Crystal & Space group & System & Method & Remark & Theoretical band gap [eV] & measured \\
\hline
silver aluminum selenide & P3m1 & lattice parameters set to AgAlS$_2$ values & DFT-HSE06 & - & 1.90 & unstrained AgAlSe2 (I-42d): band gap = 2.55 eV \\
HgHBr & P1 & - & DD-r2SCANH & - & 3.71 & - \\
AlB$_5$N$_6$ & P3m1 & pressure: 5 GPa & DD-RSH-CAM & - & 5.58 & - \\
Cd3Zn2Se2Te3 & Imm2 & +1% biaxial strain in the (010) plane & HSE12+SOC & - & 1.44 & - \\
magnesium beryllium zinc selenide (MgBe$_2$Zn$_2$Se$_5$) & R3m & - & LAK & - & 3.08 & - \\
Rb$_2$V$_2$BrCl$_5$ & Amm2 & - & DFT-HSE06 & not the ground state; doubtful: the run may have ended in a false, metastable or unconverged electronic or spin state & 0.00 & - \\
cesium bromide (CsBr$_2$) & C2/m & - & DFT-HSE06 & - & 2.77 & - \\
HfPd$_2$Al intermetallic & P6$_3$/mmc & - & M06-SX & - & 0.00 & HfPd2Al (L2_1, Fm-3m): band gap = 0 eV (a metal, no gap) \\
Ca$_4$PCl$_5$ & C2/m & ε_[100] = +2%, uniaxial & r2SCAN+D3(BJ) & - & 2.26 & - \\
ε-iron & - & -1.5% (11$\bar{2}$0) biaxial strain & DFT-HSE06 & - & 0.00 & unstrained Fe (Im-3m): band gap = 0 eV (a metal, no gap) \\
BeZnHg4TeSe5 & Cm & - & TASK & - & 0.70 & - \\
Cs$_3$PS$_3$ & R3m & ε_[1$\bar{1}$00] = -0.75%, uniaxial & DFT-HSE06 & - & 3.31 & - \\
beryllium bromide & Ibam & - & TM & - & 5.41 & - \\
Nb7V & I4/mmm & - & DFT-HSE06 & - & 0.00 & - \\
aluminum scandium indium nitride (AlScInN$_3$) & P2/m & - & DFT-PBEsol & - & 1.27 & - \\
scandium tin telluride (ScSnTe) & P4/nmm & pressure: 1 GPa & r2SCAN+SOC & - & 0.00 & - \\
gallium aluminum arsenide (GaAl$_2$As$_3$) & Immm & - & DFT-PBEsol & - & 0.00 & - \\
Li3Ag2HgAt6 & P31m & - & N12 & - & 0.00 & - \\
Gd$_2$Ni$_2$GeSi & P$\bar{6}$m2 & - & DFT-HSE06 & - & 0.00 & - \\
Hf$_3$TaC$_2$N$_2$ & P4/mmm & lattice parameters set to Hf$_3$ZrC$_2$N$_2$ values & DFT-HSE06 & - & 0.00 & - \\
MgCdSc$_8$Zr$_2$ intermetallic & I4/mmm & +0.8% (110) biaxial strain & HISS & - & 0.00 & - \\
MgZn2PBr3 & Pm & on the lattice of CdZn2PBr3 & DD-RSH-CAM & - & 3.85 & - \\
magnesium scandium tin oxide (MgSc$_2$SnO$_6$) & R3 & - & evGW0@r2SCAN & - & 6.22 & - \\
TiRuAl2 & F-43m & at 4 GPa & B1WC & - & 1.23 & - \\
lutetium & P6$_3$/mmc & +2% (11$\bar{2}$0) biaxial strain & rev-vdW-DF2 & - & 0.00 & unstrained Lu (P63/mmc): band gap = 0 eV (a metal, no gap) \\
In$_2$AlP$_2$As & P3m1 & -1.5% (0001) biaxial strain & TM & - & 1.30 & - \\
K2NaSc3Se6 & Cm, #8 & - & RS-DDH & - & 2.56 & - \\
aluminum niobate & I$\bar{4}$m2 & (001)-plane biaxial strain: +2%, cell clamped out of plane & SCAN & - & 2.18 & - \\
TiCuPt & P63/mmc & on the lattice of TiIrPt & DFT-HSE06 & - & 0.00 & - \\
NbCoMo$_4$ intermetallic & Cmm2 & - & TPSS & - & 0.00 & - \\
beryllium mercury sulfide (BeHgS$_2$) & Cm & - & DFT-HSE06 & - & 2.12 & - \\
lithium scandium platinum silicide (LiScPtSi) & F$\bar{4}$3m & -2% (001) biaxial strain & LDA (VWN) & - & 1.16 & - \\